DFT-PBEsol gives MgO (space group Fm-3m) (at 9 GPa) a lattice constant a of 4.145 Å, a density of 3.760 g/cm³, a mean distance to the nearest neighbour of 2.072 Å, a shortest distance from Mg to its first shell of neighbours of 2.072 Å, a longest distance from Mg to its first shell of neighbours of 2.072 Å and a change in volume of -5.011 %. Experiment gives MgO (periclase, Fm-3m) at ambient pressure a density of 3.58 g/cm³ (298 K). Experiment gives MgO (rock salt, Fm-3m) at ambient pressure a = 4.2 Å (powder XRD). DFT-PBE gives Cs3RbBr4 (space group Pm-3m, cubic) a shear modulus (Hill average) of 5.36 GPa, a Young's modulus (Hill average) of 13.78 GPa, a highest zone-centre vibration of the computed cell of 74.93 cm⁻¹, an energy of mixing from RbBr and CsBr in the Fm-3m structure of 6.558 meV/atom, a Poisson's ratio (Hill average) of 0.285 and a longitudinal speed of sound in a polycrystal of 2.286 km/s.